Relaxed structures from a DFT study of interstitial Pd in InN (P63mc)

They can include metastable forms and reference structures, such as a clean host or a free molecule. Learned potentials proposed many of the starting structures, and made any amorphous part.

A periodic cell (In36N36Pd, charge +3, net moment 1 μB), relaxed in HSE06 with forces of up to 0.21 eV/Å left:
73
Lattice="10.6423 0 0 5.3212 9.2165 0 0 0 11.4437" pbc="T T T"
In 3.55 2.017 0.042
In 7.122 2.017 0.039
In 5.337 5.035 0.013
Pd 10.658 0.058 0.933
N 10.66 2.09 2.139
N 6.968 8.297 2.069
N 14.365 8.303 2.057
N 3.573 2.07 2.188
N 7.099 2.071 2.187
N 5.337 5.108 2.171
N 8.864 5.17 2.157
N 12.453 5.168 2.155
N 10.659 8.233 2.157
In 8.878 7.211 2.84
In 12.431 7.21 2.84
In 5.336 1.066 2.901
In 3.568 4.106 2.883
In 7.105 4.108 2.882
In 10.655 4.196 2.878
In 5.34 7.087 2.949
In 1.839 1.118 2.95
In 8.833 1.123 2.951
N 3.569 4.092 5.037
N 7.111 4.093 5.037
N 10.661 4.121 5.017
N 8.864 7.209 4.983
N 12.459 7.209 4.981
N 1.785 1.047 5.077
N 8.893 1.048 5.078
N 5.339 1.061 5.056
N 5.34 7.162 5.082
In 5.34 5.096 5.746
In 8.866 5.146 5.68
In 12.457 5.146 5.68
In 7.106 8.216 5.745
In 10.661 8.223 5.676
In 14.217 8.216 5.747
In 3.564 2.062 5.776
In 7.112 2.063 5.776
In 10.661 2.082 5.754
N 8.856 5.116 7.838
N 12.45 5.115 7.837
N 10.653 8.205 7.834
N 10.653 2.062 7.937
N 5.332 5.07 7.91
N 7.103 8.186 7.925
N 14.205 8.185 7.927
N 3.53 2.015 7.956
N 7.131 2.018 7.955
In 10.653 4.151 8.476
In 5.334 7.118 8.522
In 8.913 7.152 8.487
In 12.393 7.151 8.486
In 1.751 1.004 8.609
In 5.331 1.013 8.588
In 8.91 1.006 8.605
In 3.545 4.077 8.587
In 7.118 4.078 8.589
N 10.657 4.28 10.646
N 5.341 7.088 10.725
N 8.99 7.119 10.662
N 12.332 7.122 10.661
N 5.334 1.026 10.762
N 3.54 4.052 10.763
N 7.135 4.053 10.764
N 1.658 0.956 10.908
N 9.005 0.962 10.893
In 14.078 8.003 11.238
In 10.653 2.369 11.327
In 7.246 7.997 11.252
In 8.862 5.13 11.438
In 12.456 5.13 11.435
In 10.66 8.214 11.436

A periodic cell (In36N36Pd, charge +2, net moment 2 μB), relaxed in HSE06 with forces of up to 0.11 eV/Å left:
73
Lattice="10.6423 0 0 5.3212 9.2165 0 0 0 11.4437" pbc="T T T"
In 3.582 2.071 0.008
In 7.109 2.067 0.011
In 5.343 5.133 0.011
Pd 5.324 9.203 1.101
N 10.661 2.002 2.136
N 7.075 8.224 2.14
N 14.222 8.21 2.137
N 3.582 2.066 2.169
N 7.089 2.065 2.171
N 5.335 5.104 2.17
N 8.879 5.121 2.161
N 12.429 5.117 2.159
N 10.651 8.201 2.157
In 5.334 1.036 2.871
In 1.872 1.078 2.949
In 8.795 1.073 2.948
In 3.567 4.099 2.873
In 7.102 4.099 2.875
In 10.651 4.104 2.855
In 5.33 7.076 2.95
In 8.889 7.163 2.857
In 12.406 7.158 2.862
N 5.341 1.044 5.029
N 3.575 4.106 5.032
N 7.104 4.104 5.035
N 10.659 4.094 5.006
N 8.876 7.183 5.008
N 12.44 7.182 5.011
N 1.801 1.041 5.08
N 8.879 1.038 5.077
N 5.338 7.173 5.076
In 10.66 2.062 5.739
In 8.88 5.126 5.689
In 12.441 5.123 5.689
In 7.116 8.202 5.738
In 10.658 8.215 5.689
In 14.203 8.201 5.74
In 3.584 2.071 5.75
In 7.099 2.069 5.754
In 5.34 5.118 5.757
N 8.869 5.118 7.849
N 12.44 5.115 7.848
N 10.652 8.214 7.848
N 3.568 2.059 7.913
N 7.108 2.056 7.918
N 10.655 2.057 7.913
N 5.335 5.133 7.923
N 7.112 8.196 7.912
N 14.195 8.195 7.915
In 10.653 4.133 8.507
In 8.908 7.156 8.505
In 12.396 7.155 8.499
In 1.795 1.034 8.558
In 5.335 1.027 8.587
In 8.88 1.031 8.569
In 3.559 4.107 8.587
In 7.11 4.105 8.587
In 5.334 7.181 8.575
N 10.658 4.2 10.68
N 8.974 7.122 10.677
N 12.337 7.12 10.671
N 1.796 1.034 10.764
N 5.345 1.033 10.758
N 8.902 1.024 10.784
N 3.57 4.115 10.758
N 7.112 4.109 10.758
N 5.339 7.215 10.798
In 10.674 2.228 11.283
In 7.284 8.131 11.283
In 14.031 8.112 11.276
In 8.876 5.121 11.44
In 12.442 5.119 11.437
In 10.658 8.215 11.435

A periodic cell (In36N36Pd, charge +1, net moment 1 μB), relaxed in HSE06 with forces of up to 0.34 eV/Å left:
73
Lattice="10.6423 0 0 5.3212 9.2165 0 0 0 11.4437" pbc="T T T"
In 3.513 2.05 0.005
In 12.445 5.029 0.008
In 8.86 5.097 0.002
In 7.102 2.14 0.077
In 14.4 8.196 0.135
In 10.248 8.241 0.229
N 3.524 2.023 2.164
N 7.077 2.042 2.21
N 10.631 2.033 2.153
N 5.306 5.098 2.159
N 8.846 5.098 2.164
N 12.397 5.1 2.16
N 7.07 8.171 2.16
N 14.193 8.175 2.24
N 10.566 8.175 2.294
In 12.394 7.144 2.848
In 1.749 0.999 2.865
In 5.297 1.042 2.901
In 8.862 1.029 2.876
In 3.536 4.076 2.855
In 7.074 4.092 2.891
In 10.617 4.077 2.857
In 5.325 7.124 2.901
In 8.787 7.11 2.936
N 1.757 1 5.026
N 5.306 1.019 5.046
N 8.859 1.021 5.026
N 3.547 4.07 5.009
N 7.081 4.085 5.044
N 10.615 4.073 5.013
N 5.323 7.136 5.042
N 12.404 7.143 5.012
N 8.827 7.133 5.066
In 3.522 2.032 5.714
In 7.087 2.037 5.718
In 10.634 2.034 5.719
In 5.306 5.095 5.736
In 8.855 5.089 5.744
In 12.403 5.077 5.661
In 7.073 8.181 5.748
In 10.616 8.171 5.665
In 14.189 8.182 5.666
N 12.401 5.028 7.818
N 10.61 8.149 7.821
N 14.194 8.172 7.82
N 3.515 2.017 7.876
N 7.077 2.027 7.88
N 10.626 2.021 7.885
N 5.302 5.089 7.899
N 8.851 5.089 7.907
N 7.073 8.168 7.908
In 12.416 7.08 8.369
In 5.287 0.996 8.504
In 8.856 0.997 8.543
In 1.75 0.997 8.574
In 3.532 4.059 8.566
In 7.075 4.065 8.576
In 10.626 4.066 8.564
In 5.29 7.142 8.553
In 8.858 7.145 8.55
Pd 12.234 8.857 10.424
N 12.707 6.939 10.566
N 1.763 1.005 10.749
N 5.307 1.084 10.73
N 8.883 1.055 10.75
N 3.567 4.048 10.734
N 7.095 4.109 10.743
N 10.644 4.109 10.739
N 5.343 7.123 10.726
N 8.778 7.126 10.729
In 10.657 2.071 11.437
In 5.314 5.091 11.437
In 7.044 8.18 11.438

A periodic cell (In36N36Pd), relaxed in HSE06 with forces of up to 0.17 eV/Å left:
73
Lattice="10.6423 0 0 5.3212 9.2165 0 0 0 11.4437" pbc="T T T"
Pd 2.253 3.205 1.797
N 3.518 1.575 1.946
N 7.073 2.06 2.141
N 8.88 5.118 2.144
N 5.443 5.202 2.136
N 12.319 5.229 2.119
N 7.1 8.119 2.128
N 10.659 8.182 2.139
N 14.19 8.18 2.148
N 10.573 1.99 2.157
In 5.319 1.013 2.826
In 8.817 1.006 2.839
In 7.142 4.095 2.842
In 5.345 7.224 2.847
In 8.892 7.164 2.823
In 1.715 0.878 2.901
In 10.591 4.087 2.889
In 12.405 7.216 2.853
In 3.775 4.479 3.126
N 1.782 1.017 5.046
N 5.334 1.044 5
N 8.87 1.025 5.007
N 7.124 4.109 5.011
N 10.656 4.102 5.04
N 5.341 7.187 5.017
N 8.889 7.173 4.997
N 12.436 7.182 5.019
N 3.614 4.171 5.185
In 10.642 2.048 5.697
In 3.561 2.057 5.686
In 7.11 2.063 5.696
In 8.889 5.136 5.718
In 12.404 5.152 5.742
In 7.126 8.186 5.721
In 10.652 8.208 5.686
In 14.209 8.204 5.713
In 5.428 5.178 5.799
N 3.563 2.044 7.848
N 10.655 8.187 7.846
N 7.119 2.061 7.857
N 10.643 2.05 7.854
N 5.372 5.142 7.924
N 8.884 5.126 7.877
N 12.42 5.13 7.889
N 7.114 8.177 7.871
N 14.21 8.197 7.874
In 1.774 1.019 8.515
In 5.351 1.019 8.512
In 3.573 4.102 8.513
In 8.881 1.028 8.563
In 7.129 4.093 8.591
In 10.65 4.089 8.558
In 5.338 7.188 8.594
In 8.89 7.17 8.57
In 12.429 7.185 8.554
N 1.765 1.002 10.656
N 5.397 1 10.661
N 8.892 1.031 10.727
N 3.596 4.098 10.655
N 10.658 4.098 10.715
N 5.341 7.174 10.75
N 8.897 7.173 10.734
N 12.445 7.192 10.71
N 7.123 4.103 10.751
In 3.6 1.983 11.268
In 12.447 5.145 11.349
In 10.671 2.047 11.419
In 7.121 2.052 11.414
In 5.331 5.116 11.407
In 8.902 5.126 11.423
In 7.123 8.205 11.414
In 10.669 8.199 11.421
In 14.213 8.204 11.42

A periodic cell (In36N36Pd, charge +3, net moment 1 μB), relaxed in DD-RSH-CAM with forces of up to 0.11 eV/Å left:
73
Lattice="10.6423 0 0 5.3212 9.2165 0 0 0 11.4437" pbc="T T T"
In 3.551 2.025 0.043
In 7.121 2.025 0.038
In 5.338 5.049 0.013
Pd 10.658 0.046 0.947
N 10.659 2.067 2.136
N 6.963 8.299 2.07
N 14.372 8.306 2.054
N 3.572 2.068 2.189
N 7.097 2.068 2.186
N 5.336 5.108 2.171
N 8.865 5.161 2.155
N 12.451 5.16 2.152
N 10.658 8.23 2.152
In 8.889 7.197 2.844
In 12.418 7.195 2.845
In 5.334 1.061 2.896
In 3.569 4.106 2.881
In 7.103 4.105 2.88
In 10.655 4.183 2.874
In 5.342 7.085 2.95
In 1.84 1.114 2.952
In 8.83 1.119 2.952
N 3.571 4.094 5.036
N 7.109 4.095 5.036
N 10.661 4.116 5.016
N 8.864 7.207 4.987
N 12.461 7.207 4.985
N 1.787 1.046 5.081
N 8.891 1.046 5.08
N 5.339 1.06 5.052
N 5.341 7.165 5.082
In 5.34 5.1 5.746
In 8.866 5.141 5.679
In 12.455 5.14 5.679
In 7.107 8.214 5.747
In 10.661 8.225 5.676
In 14.217 8.214 5.747
In 3.567 2.064 5.771
In 7.109 2.064 5.77
In 10.66 2.079 5.752
N 8.859 5.117 7.837
N 12.448 5.116 7.837
N 10.654 8.207 7.834
N 10.653 2.061 7.937
N 5.332 5.08 7.911
N 7.106 8.187 7.929
N 14.204 8.186 7.93
N 3.533 2.021 7.952
N 7.127 2.023 7.951
In 10.653 4.15 8.477
In 5.335 7.126 8.531
In 8.915 7.151 8.488
In 12.393 7.151 8.486
In 1.755 1.007 8.602
In 5.331 1.016 8.588
In 8.906 1.01 8.599
In 3.547 4.082 8.586
In 7.117 4.082 8.587
N 10.658 4.277 10.648
N 5.342 7.112 10.741
N 8.994 7.115 10.663
N 12.329 7.119 10.661
N 5.335 1.03 10.764
N 3.545 4.058 10.762
N 7.131 4.06 10.762
N 1.659 0.957 10.911
N 9.004 0.962 10.895
In 14.067 8.014 11.24
In 10.653 2.361 11.322
In 7.258 8.009 11.256
In 8.863 5.128 11.436
In 12.455 5.129 11.431
In 10.661 8.216 11.431

A periodic cell (In36N36Pd, charge +2, net moment 2 μB), relaxed in DD-RSH-CAM:
73
Lattice="10.6423 0 0 5.3212 9.2165 0 0 0 11.4437" pbc="T T T"
In 3.58 2.07 0.008
In 7.111 2.066 0.011
In 5.343 5.135 0.011
Pd 5.324 9.204 1.091
N 10.66 1.998 2.132
N 7.071 8.227 2.136
N 14.227 8.213 2.132
N 3.581 2.066 2.17
N 7.088 2.065 2.172
N 5.335 5.103 2.17
N 8.879 5.122 2.162
N 12.429 5.117 2.16
N 10.651 8.2 2.158
In 5.333 1.035 2.871
In 8.796 1.074 2.949
In 3.566 4.099 2.873
In 7.102 4.099 2.875
In 10.651 4.101 2.854
In 8.886 7.165 2.856
In 12.409 7.16 2.86
In 1.871 1.078 2.95
In 5.331 7.075 2.951
N 5.341 1.044 5.03
N 3.576 4.106 5.032
N 7.105 4.104 5.035
N 10.66 4.094 5.006
N 8.876 7.184 5.008
N 12.441 7.183 5.011
N 1.802 1.041 5.082
N 8.879 1.038 5.079
N 5.338 7.172 5.078
In 10.66 2.063 5.74
In 8.88 5.126 5.688
In 12.441 5.123 5.688
In 7.116 8.202 5.739
In 10.658 8.215 5.688
In 14.203 8.201 5.741
In 3.584 2.071 5.751
In 7.099 2.069 5.754
In 5.34 5.118 5.758
N 8.868 5.117 7.849
N 12.441 5.114 7.847
N 10.652 8.215 7.847
N 3.567 2.059 7.915
N 7.107 2.055 7.92
N 10.655 2.057 7.915
N 5.335 5.132 7.924
N 7.112 8.196 7.914
N 14.195 8.194 7.917
In 10.653 4.134 8.505
In 8.909 7.156 8.503
In 12.396 7.154 8.498
In 1.794 1.034 8.56
In 5.335 1.027 8.588
In 8.88 1.03 8.571
In 3.559 4.107 8.587
In 7.11 4.105 8.588
In 5.334 7.18 8.576
N 10.658 4.206 10.677
N 8.979 7.12 10.675
N 12.333 7.117 10.669
N 1.792 1.032 10.768
N 5.345 1.033 10.759
N 8.907 1.022 10.787
N 3.57 4.114 10.759
N 7.112 4.109 10.759
N 5.339 7.219 10.8
In 10.673 2.235 11.282
In 7.288 8.127 11.281
In 14.028 8.109 11.274
In 8.876 5.121 11.441
In 12.443 5.12 11.438
In 10.658 8.215 11.436

A periodic cell (In36N36Pd, charge +1, net moment 1 μB), relaxed in DD-RSH-CAM with forces of up to 0.34 eV/Å left:
73
Lattice="10.6423 0 0 5.3212 9.2165 0 0 0 11.4437" pbc="T T T"
In 3.514 2.05 0.004
In 12.446 5.023 0.009
In 8.86 5.098 0.001
In 7.101 2.137 0.074
In 14.396 8.198 0.134
In 10.254 8.243 0.226
N 3.524 2.023 2.164
N 7.077 2.042 2.209
N 10.631 2.033 2.154
N 5.306 5.098 2.16
N 8.846 5.099 2.164
N 12.397 5.099 2.162
N 7.069 8.17 2.16
N 14.192 8.175 2.24
N 10.567 8.175 2.295
In 12.394 7.143 2.85
In 1.749 0.999 2.865
In 5.297 1.042 2.901
In 8.861 1.03 2.876
In 3.537 4.075 2.855
In 7.075 4.091 2.89
In 10.616 4.077 2.857
In 5.324 7.125 2.9
In 8.787 7.111 2.935
N 1.757 1 5.026
N 5.306 1.02 5.047
N 8.86 1.021 5.027
N 3.548 4.07 5.01
N 7.081 4.085 5.044
N 10.616 4.073 5.013
N 5.323 7.137 5.043
N 12.404 7.143 5.013
N 8.827 7.134 5.066
In 3.522 2.033 5.714
In 7.087 2.037 5.718
In 10.634 2.034 5.719
In 5.306 5.095 5.735
In 8.855 5.09 5.744
In 12.403 5.077 5.661
In 7.073 8.181 5.748
In 10.615 8.172 5.665
In 14.189 8.182 5.667
N 12.401 5.028 7.818
N 10.61 8.151 7.821
N 14.193 8.173 7.822
N 3.514 2.017 7.876
N 7.077 2.026 7.881
N 10.627 2.021 7.885
N 5.302 5.088 7.899
N 8.851 5.089 7.907
N 7.073 8.168 7.908
In 12.414 7.08 8.367
In 5.285 0.997 8.506
In 8.857 0.997 8.545
In 8.858 7.146 8.55
In 1.75 0.997 8.574
In 3.532 4.059 8.566
In 7.076 4.064 8.576
In 10.626 4.066 8.564
In 5.289 7.142 8.553
Pd 12.235 8.858 10.417
N 12.708 6.935 10.564
N 5.306 1.082 10.73
N 3.569 4.048 10.734
N 7.095 4.109 10.743
N 10.644 4.109 10.74
N 5.34 7.123 10.726
N 8.779 7.127 10.729
N 1.764 1.005 10.75
N 8.883 1.055 10.752
In 10.656 2.07 11.437
In 5.316 5.092 11.437
In 7.044 8.18 11.436

A periodic cell (In36N36Pd), relaxed in DD-RSH-CAM with forces of up to 0.23 eV/Å left:
73
Lattice="10.6423 0 0 5.3212 9.2165 0 0 0 11.4437" pbc="T T T"
Pd 2.317 3.195 1.814
N 3.503 1.514 1.902
N 7.067 2.062 2.141
N 8.888 5.114 2.15
N 5.446 5.209 2.139
N 12.339 5.214 2.121
N 7.1 8.116 2.129
N 10.659 8.181 2.14
N 10.574 1.991 2.155
N 14.187 8.18 2.152
In 5.307 1.019 2.819
In 8.813 1.009 2.836
In 7.141 4.098 2.842
In 5.349 7.231 2.847
In 8.892 7.163 2.821
In 1.708 0.879 2.896
In 10.609 4.079 2.88
In 12.401 7.216 2.85
In 3.766 4.543 3.157
N 1.78 1.018 5.044
N 5.331 1.047 4.995
N 8.867 1.025 5.005
N 7.125 4.112 5.012
N 10.658 4.103 5.035
N 5.34 7.188 5.02
N 8.889 7.173 4.997
N 12.435 7.182 5.018
N 3.614 4.185 5.21
In 10.639 2.049 5.693
In 3.558 2.062 5.681
In 7.108 2.065 5.693
In 8.893 5.135 5.715
In 7.127 8.188 5.719
In 10.65 8.211 5.683
In 14.207 8.205 5.713
In 5.435 5.183 5.812
In 12.395 5.156 5.754
N 3.56 2.044 7.844
N 10.638 2.052 7.849
N 10.654 8.185 7.843
N 7.119 2.062 7.855
N 5.374 5.144 7.935
N 8.884 5.125 7.878
N 12.415 5.132 7.899
N 7.113 8.175 7.87
N 14.209 8.196 7.876
In 1.768 1.019 8.505
In 5.351 1.019 8.503
In 3.573 4.103 8.509
In 8.879 1.028 8.562
In 7.13 4.093 8.595
In 10.647 4.087 8.563
In 5.337 7.19 8.599
In 8.889 7.17 8.568
In 12.428 7.187 8.559
N 1.758 1 10.644
N 5.402 0.996 10.651
N 8.891 1.03 10.728
N 3.596 4.095 10.652
N 10.659 4.096 10.722
N 8.896 7.172 10.734
N 12.443 7.188 10.717
N 7.123 4.103 10.757
N 5.341 7.173 10.755
In 3.598 1.973 11.245
In 10.672 2.044 11.419
In 7.119 2.051 11.413
In 5.328 5.115 11.41
In 8.902 5.126 11.428
In 12.45 5.138 11.35
In 7.123 8.207 11.414
In 10.667 8.199 11.421
In 14.211 8.203 11.421

A periodic cell (In36N36Pd), relaxed in r2SCAN with forces of up to 0.11 eV/Å left:
73
Lattice="10.6423 0 0 5.3212 9.2165 0 0 0 11.4437" pbc="T T T"
Pd 2.259 3.196 1.792
N 3.515 1.553 1.932
N 7.07 2.062 2.142
N 8.885 5.12 2.146
N 5.449 5.201 2.131
N 12.325 5.231 2.119
N 7.1 8.118 2.128
N 10.66 8.189 2.144
N 14.188 8.178 2.15
N 10.564 1.984 2.155
In 5.316 1.021 2.831
In 8.81 1.002 2.841
In 7.145 4.096 2.843
In 5.343 7.223 2.846
In 8.894 7.167 2.823
In 1.704 0.878 2.905
In 10.596 4.08 2.885
In 12.404 7.217 2.856
In 3.776 4.48 3.13
N 1.779 1.016 5.049
N 5.335 1.044 5.003
N 8.867 1.023 5.008
N 7.126 4.11 5.01
N 10.655 4.1 5.036
N 5.34 7.186 5.016
N 8.891 7.173 4.996
N 12.436 7.185 5.021
N 3.614 4.173 5.198
In 10.637 2.048 5.696
In 3.559 2.058 5.681
In 7.11 2.065 5.7
In 8.892 5.138 5.718
In 12.399 5.154 5.738
In 7.127 8.183 5.72
In 10.652 8.21 5.689
In 14.21 8.204 5.716
In 5.433 5.18 5.806
N 3.561 2.044 7.843
N 10.655 8.187 7.848
N 7.12 2.064 7.859
N 10.638 2.051 7.851
N 5.375 5.144 7.931
N 8.884 5.128 7.878
N 12.417 5.133 7.887
N 7.115 8.174 7.869
N 14.212 8.196 7.877
In 1.77 1.019 8.504
In 5.35 1.022 8.506
In 3.572 4.104 8.501
In 8.88 1.027 8.567
In 7.132 4.094 8.596
In 10.649 4.088 8.559
In 5.339 7.19 8.599
In 8.891 7.171 8.573
In 12.43 7.186 8.557
N 1.764 1.002 10.645
N 3.598 4.101 10.644
N 5.399 1 10.656
N 8.893 1.03 10.729
N 10.658 4.096 10.715
N 8.898 7.175 10.737
N 12.442 7.191 10.715
N 7.127 4.103 10.755
N 5.343 7.174 10.755
In 3.599 1.988 11.253
In 12.45 5.141 11.347
In 10.675 2.045 11.419
In 7.122 2.051 11.415
In 5.332 5.114 11.406
In 8.905 5.127 11.426
In 7.124 8.209 11.415
In 10.669 8.202 11.426
In 14.213 8.203 11.422

A periodic cell (In36N36Pd, charge +1, net moment 1 μB), relaxed in HSE06 with forces of up to 0.43 eV/Å left:
73
Lattice="10.6423 0 0 5.3212 9.2165 0 0 0 11.4437" pbc="T T T"
Pd 15.75 8.88 1.829
N 13.859 8.313 1.989
N 7.037 2.035 2.139
N 5.333 4.992 2.144
N 7.142 8.211 2.146
N 3.555 2.048 2.158
N 10.649 2.09 2.165
N 8.853 5.099 2.164
N 12.427 5.122 2.156
N 10.588 8.178 2.153
In 5.294 0.998 2.855
In 1.836 1.086 2.937
In 7.114 4.032 2.859
In 3.527 4.07 2.865
In 10.65 4.127 2.856
In 8.881 7.132 2.865
In 12.326 7.14 2.869
In 8.76 1.204 2.994
In 5.583 6.808 3.107
N 5.311 1.004 5.019
N 3.543 4.07 5.027
N 7.093 4.067 5.025
N 10.638 4.089 5.017
N 8.86 7.147 5.024
N 12.415 7.151 5.023
N 1.777 1.012 5.069
N 8.853 1.028 5.102
N 5.346 7.093 5.165
In 3.556 2.033 5.749
In 10.652 2.056 5.737
In 8.862 5.098 5.723
In 12.416 5.097 5.715
In 10.634 8.179 5.714
In 14.184 8.172 5.713
In 7.055 2.034 5.763
In 5.316 5.019 5.798
In 7.125 8.189 5.766
N 3.538 2.023 7.903
N 7.063 2.026 7.906
N 10.639 2.033 7.887
N 5.308 5.06 7.929
N 8.852 5.088 7.884
N 12.405 5.079 7.872
N 7.091 8.171 7.91
N 10.616 8.172 7.869
N 14.17 8.163 7.876
In 8.857 1.011 8.529
In 5.311 7.128 8.53
In 12.379 7.129 8.522
In 1.761 1.006 8.579
In 5.301 0.991 8.592
In 3.522 4.062 8.602
In 7.094 4.064 8.607
In 10.629 4.076 8.577
In 8.863 7.132 8.572
N 1.767 1.009 10.742
N 8.853 1.024 10.683
N 10.631 4.08 10.742
N 5.303 7.124 10.686
N 8.862 7.131 10.735
N 12.348 7.115 10.678
N 5.307 0.996 10.756
N 3.534 4.073 10.764
N 7.088 4.069 10.766
In 14.115 8.154 11.23
In 3.536 2.025 11.435
In 7.089 2.013 11.413
In 10.626 2.037 11.404
In 5.311 5.102 11.413
In 8.86 5.093 11.434
In 12.403 5.097 11.426
In 7.092 8.157 11.359
In 10.622 8.166 11.426

A periodic cell (In36N36Pd), relaxed in r2SCAN with forces of up to 0.11 eV/Å left:
73
Lattice="10.6423 0 0 5.3212 9.2165 0 0 0 11.4437" pbc="T T T"
Pd 2.307 3.185 1.803
N 3.505 1.506 1.898
N 7.065 2.064 2.142
N 8.894 5.117 2.149
N 5.449 5.205 2.133
N 12.347 5.22 2.125
N 7.101 8.116 2.129
N 10.661 8.186 2.144
N 10.562 1.982 2.155
N 14.186 8.179 2.152
In 5.306 1.027 2.825
In 8.804 1.004 2.841
In 7.145 4.099 2.841
In 5.345 7.229 2.845
In 8.895 7.166 2.822
In 1.698 0.879 2.903
In 10.612 4.072 2.877
In 12.401 7.218 2.856
In 3.768 4.53 3.154
N 1.777 1.018 5.048
N 5.331 1.048 4.999
N 8.864 1.024 5.008
N 7.126 4.112 5.009
N 10.658 4.1 5.031
N 5.338 7.186 5.016
N 8.89 7.173 4.996
N 12.435 7.184 5.021
N 3.611 4.184 5.215
In 10.634 2.05 5.694
In 3.556 2.063 5.677
In 7.107 2.068 5.697
In 8.895 5.136 5.715
In 7.127 8.184 5.718
In 10.65 8.213 5.686
In 14.208 8.204 5.717
In 5.439 5.183 5.812
In 12.391 5.157 5.75
N 3.559 2.044 7.842
N 10.634 2.053 7.849
N 10.655 8.185 7.845
N 7.12 2.065 7.857
N 5.378 5.146 7.936
N 8.885 5.127 7.877
N 12.412 5.133 7.897
N 7.114 8.173 7.867
N 14.21 8.195 7.878
In 1.766 1.018 8.496
In 5.351 1.021 8.499
In 3.573 4.106 8.496
In 8.877 1.027 8.567
In 7.133 4.094 8.598
In 10.646 4.087 8.565
In 5.339 7.192 8.602
In 8.89 7.171 8.573
In 12.428 7.187 8.563
N 1.758 1.001 10.636
N 5.404 0.997 10.648
N 3.599 4.098 10.64
N 8.891 1.029 10.73
N 10.659 4.095 10.722
N 8.897 7.175 10.737
N 12.442 7.186 10.721
N 7.126 4.103 10.758
N 5.343 7.173 10.758
In 3.598 1.981 11.234
In 10.674 2.043 11.42
In 7.12 2.051 11.415
In 5.33 5.113 11.409
In 8.904 5.128 11.429
In 12.454 5.134 11.35
In 7.125 8.211 11.417
In 10.668 8.202 11.426
In 14.212 8.202 11.424

A periodic cell (In36N36Pd, charge +1, atomic moments summing to 0.8 μB), relaxed in r2SCAN with forces of up to 0.22 eV/Å left:
73
Lattice="10.6423 0 0 5.3212 9.2165 0 0 0 11.4437" pbc="T T T"
Pd 5.124 8.854 1.823
N 13.848 8.321 1.993
N 7.033 2.028 2.137
N 5.335 4.988 2.138
N 7.158 8.217 2.14
N 3.551 2.044 2.157
N 10.639 2.105 2.168
N 8.85 5.1 2.164
N 12.43 5.12 2.155
N 10.591 8.172 2.156
In 5.29 0.993 2.854
In 1.82 1.092 2.937
In 7.115 4.024 2.857
In 3.528 4.067 2.862
In 10.649 4.13 2.855
In 8.88 7.128 2.867
In 12.338 7.135 2.87
In 8.762 1.184 2.989
In 5.58 6.809 3.106
N 5.313 1.008 5.018
N 3.545 4.073 5.024
N 7.094 4.072 5.023
N 10.64 4.1 5.019
N 8.86 7.149 5.026
N 12.417 7.154 5.025
N 1.774 1.019 5.072
N 8.855 1.034 5.104
N 5.347 7.097 5.167
In 3.558 2.037 5.748
In 10.65 2.067 5.734
In 8.862 5.102 5.726
In 12.42 5.103 5.717
In 10.636 8.182 5.713
In 14.186 8.178 5.708
In 7.056 2.039 5.764
In 5.316 5.021 5.802
In 7.126 8.196 5.765
N 3.537 2.018 7.903
N 7.059 2.022 7.909
N 10.636 2.031 7.886
N 5.307 5.052 7.932
N 8.85 5.083 7.887
N 12.405 5.074 7.874
N 7.091 8.169 7.91
N 10.614 8.168 7.868
N 14.168 8.16 7.873
In 8.855 1.008 8.528
In 5.308 7.122 8.522
In 12.38 7.125 8.521
In 1.757 1.005 8.578
In 5.298 0.985 8.595
In 3.519 4.057 8.604
In 7.092 4.059 8.612
In 10.627 4.073 8.578
In 8.861 7.127 8.573
N 1.765 1.014 10.741
N 8.855 1.027 10.682
N 10.632 4.082 10.743
N 5.306 7.123 10.675
N 8.864 7.134 10.736
N 12.352 7.119 10.678
N 5.306 0.997 10.759
N 3.534 4.074 10.766
N 7.089 4.07 10.77
In 14.121 8.156 11.235
In 3.534 2.026 11.435
In 7.09 2.012 11.415
In 10.624 2.04 11.414
In 5.311 5.106 11.411
In 8.861 5.096 11.434
In 12.403 5.101 11.427
In 7.091 8.162 11.351
In 10.625 8.168 11.429

A periodic cell (In36N36Pd, charge +3, atomic moments summing to 0.8 μB), relaxed in HSE06 with forces of up to 0.18 eV/Å left:
73
Lattice="10.6423 0 0 5.3212 9.2165 0 0 0 11.4437" pbc="T T T"
In 3.55 2.016 0.044
In 7.121 2.017 0.041
In 5.337 5.035 0.014
Pd 10.658 0.059 0.931
N 10.661 2.092 2.139
N 6.969 8.297 2.067
N 14.362 8.302 2.054
N 3.572 2.068 2.19
N 7.1 2.071 2.189
N 5.337 5.109 2.172
N 8.864 5.17 2.155
N 12.454 5.168 2.153
N 10.659 8.235 2.156
In 8.878 7.211 2.838
In 12.431 7.21 2.838
In 5.336 1.067 2.903
In 3.569 4.105 2.884
In 7.106 4.108 2.883
In 10.656 4.197 2.877
In 1.838 1.117 2.953
In 8.835 1.122 2.953
In 5.34 7.088 2.95
N 3.57 4.092 5.039
N 7.111 4.094 5.038
N 10.662 4.12 5.017
N 8.864 7.209 4.982
N 12.459 7.209 4.979
N 1.786 1.047 5.08
N 8.893 1.048 5.081
N 5.339 1.061 5.058
N 5.34 7.162 5.084
In 5.34 5.096 5.748
In 8.867 5.146 5.678
In 12.457 5.146 5.678
In 7.107 8.215 5.746
In 10.661 8.223 5.674
In 14.217 8.216 5.748
In 3.565 2.062 5.779
In 7.113 2.064 5.778
In 10.662 2.083 5.756
N 8.856 5.115 7.835
N 12.451 5.114 7.834
N 10.653 8.205 7.831
N 10.652 2.062 7.939
N 5.332 5.069 7.912
N 7.103 8.185 7.927
N 14.205 8.184 7.929
N 3.531 2.015 7.96
N 7.13 2.019 7.958
In 10.653 4.152 8.472
In 5.334 7.117 8.522
In 8.914 7.15 8.484
In 12.392 7.15 8.483
In 1.75 1.003 8.608
In 5.332 1.011 8.589
In 8.909 1.006 8.605
In 3.544 4.077 8.589
In 7.119 4.079 8.591
N 10.657 4.282 10.642
N 5.34 7.088 10.725
N 8.99 7.119 10.658
N 12.331 7.122 10.657
N 5.334 1.026 10.764
N 3.54 4.051 10.764
N 7.135 4.053 10.766
N 1.657 0.958 10.906
N 9.004 0.962 10.892
In 7.247 7.997 11.25
In 14.076 8.002 11.236
In 10.653 2.373 11.326
In 8.862 5.13 11.437
In 12.455 5.131 11.434
In 10.66 8.213 11.435
